Calculated properties

We ran rigid-ion Morse (force field) on monoclinic SnSiO₄ (P2₁, no. 4) ((010) plane strained biaxially by -1%) (remark: doubtful: it relaxed to a cell whose proportions differ from the given one's by over 8%) and found that its strain energy per atom is 0.444 meV atom⁻¹ and its half-trace of the in-plane stress tensor (compression negative) is -0.514 GPa.
We ran r2SCAN meta-GGA on WZ InP and found that its directional harmonic mean hole mass ⟨1/mh*⟩⁻¹ is 0.208 m_0, its Voigt–Reuss–Hill shear modulus is 34.25 GPa, its VRH Young's modulus is 87.94 GPa, its C11 is 117.2 GPa and its C12 is 48.82 GPa. In the lab, InP (F-43m) shows a shear modulus of 34 GPa. In the lab, InP (P63mc) shows a hole mass of 0.81 m_e (nanostructure, along c, magneto-photoluminescence up to 29 T). In the lab, InP (zincblende, F-43m) shows a Young's modulus of 92 GPa (single crystal, 300 K, any direction within (111) plane, derived from measured elastic constants, ultrasound velocity).